Calculated properties

compound  space group  case  measured  functional  remark  result
rhombohedral MgGeN2  R3m  neutral N self-interstitial (N(i)), 28 atoms per supercell, pure elements as reference  -  DFT-PBE  doubtful: it includes the strain energy of another functional's geometry  E_f 3.3 eV
CuAu-ordered GaInP2  -  neutral vacant P site (Va(P)), supercell of 32 atoms  -  r²SCAN+rVV10  doubtful  total spin magnetic moment of the cell 1 μB
β-TiCl3  P63/mcm  neutral Ti self-interstitial (Ti(i)), supercell of 24 atoms  -  r²SCAN+rVV10  doubtful  spin polarisation of the electronic states near the Fermi level 36.92 %
Ta3B4  Immm  -  a = 3.133 Å (on the paper's own axes)  DFT-r2SCAN  -  length of lattice vector a 3.134 Å; b-axis lattice constant 3.285 Å; lattice constant c 14.01 Å
orthorhombic CaF2 (calcium fluoride)  Pnma  (0 1 0) face, film thickness 8.9 Å  CaF2 (Fm-3m): surface energy = 0.45 J/m² (experimental)  DFT-PBEsol  -  specific surface energy 0.6 J m-2
rhombohedral Pb4S3Se  R-3m  As on the Se site (As(Se)), site fraction 1/4  -  DFT-PBEsol  -  length of lattice vector a 4.184 Å; lattice constant c 41.14 Å; average of the 6 shortest interatomic distances from the doping site 2.945 Å; relative change in mean atomic volume -0.962 %
rhombohedral BaSrTi2O6 (barium strontium titanium oxide)  R3m  -  -  PBEsol0  doubtful: it includes the strain energy of another functional's geometry  energy of mixing ΔE_mix (reference states: BaTiO3 and SrTiO3, both in space group R3m) 9.768 meV per atom
orthorhombic Na6Cl5I  Cmmm  neutral Li interstitial defect (Li(i)), 24 atoms per supercell, pure elements as reference  -  DFT-PBEsol  -  E_f 1.7 eV
hexagonal HfRhGe (hafnium rhodium germanide)  P-62m  -  -  DFT-PBEsol  -  DOS within ~0.4 eV of E_F 0.584 states/eV per atom
Fe6AlInC2  Fm-3m  -  -  DFT-PBEsol  doubtful  net spin moment 0.6 μ_B/atom
monoclinic AlGa3N2P2 (0 1 0)  Cm  film thickness 8.8 Å  -  PET-MAD-S 1.6+D3(BJ) (machine-learned potential)  -  specific surface energy 1.1 J m-2
rhombohedral graphite (C)  R-3m  2D form, number of layers: 3  -  rev-vdW-DF2  -  mean distance to the closest neighbouring atom 1.423 Å; thickness excluding van der Waals radii 6.704 Å; mean spacing of neighbouring layers 3.352 Å
orthorhombic BaCO3 (0 0 1)  Pnma  film thickness 4.4 Å  -  HSE06@PBE  -  electron affinity 0.8 eV
YSi2NbO8  I-4  N substituting for O (site 1 of 2), 1 in 16  -  DFT-PBEsol  doubtful  maximum spin magnetic moment on a single atom 0.488 μB
tetragonal Pb4SSe3 (1 1 0)  P4/mmm  film thickness 9.1 Å  -  DFT-PBEsol  -  mean distance to the closest neighbouring atom 2.927 Å; distance between the top and bottom atomic planes of the slab 5.968 Å; shortest interatomic contact 2.814 Å
monoclinic SnSi2N4 (0 1 0)  P21/m  film thickness 4.6 Å  -  DFT-PBEsol  -  electron affinity 5.7 eV
In2Ga2PAs3  Pmm2  neutral In-on-P antisite, 32-atom cell, from the pure elements  -  DFT-PBE  -  E_f 2.0 eV
Sn3GeO8  Pmmm  neutral Sn vacancy (site 3 of 3), 24-atom cell, from the pure elements  -  DFT-r2SCAN  doubtful: it includes the strain energy of another functional's geometry  E_f 13.5 eV
rhombohedral B4N3P  R-3m  2D form, number of layers: 3  -  PBE+D3  doubtful  IP 5.8 eV
tetragonal KAlTe2 (potassium aluminum telluride)  I4/mcm  (1 0 1) face, film thickness 5.3 Å  -  DFT (LDA)  -  IP 4.7 eV
La2MgIn9  P-3m1  -  -  BLYP  doubtful: it includes the strain energy of another functional's geometry  E_f -0.3 eV atom⁻¹
InI (indium iodide)  -  thin (010)-oriented layer, ~12 Å thick, outermost In replaced by Tl  -  DFT-PBE  -  IP 4.0 eV
cubic Cu2O (copper oxide)  Pn-3m  Mn on the Cu site (Mn(Cu)), site fraction 1/32  -  DFT-PBEsol  -  substitution energy E_sub 0.1 eV
monoclinic In5GaN6 (indium gallium nitride)  Cm  -  -  MACE-MPA-0 (machine-learned potential)  -  atomic volume 15 Å3/atom